DFT results

trigonal ordered Sn₀.₂₅Si₁.₂₅Ge₀.₅C [P3m1], uniaxial [11̄00] strain of -1.2%
functional: GFN1-xTB (tight binding)
electronic density of states near the Fermi level (within about 0.4 eV): 0.134 states/eV per atom
E(ε) − E(0): 1.416 meV atom⁻¹
uniaxial stress (tension positive): -2.190 GPa

monoclinic HgIn₂As₂Br₂ [C2], +2.25% shear, axes [001] and [010]
functional: HSE06@PBE
calculated bandgap: 1.79 eV

Ag2Cu2Al [R3m], +3.6% uniaxial strain along [0001], other dimensions held
functional: PET-MAD-S 1.6 (machine-learned potential)
E(ε) − E(0): 9.627 meV atom⁻¹
uniaxial stress (tension positive): 5.595 GPa

hexagonal close-packed palladium, initially HCP
functional: PW91
V/N: 15.4 Å³/atom
expt.: Pd (Fm-3m): volume = 14.75 Å³/atom (diffraction)